DFT results

HSE run on trigonal Sr5Nb4O15 (P-3m1, trigonal) finished: theoretical energy gap = 4.18 eV [observed: Sr5Nb4O15 (P-3c1): band gap = 4.04 eV (powder, diffuse reflectance onset)]
HSE run on rhombohedral Li5NCl2 (R-3m, rhombohedral) finished: theoretical energy gap = 3.10 eV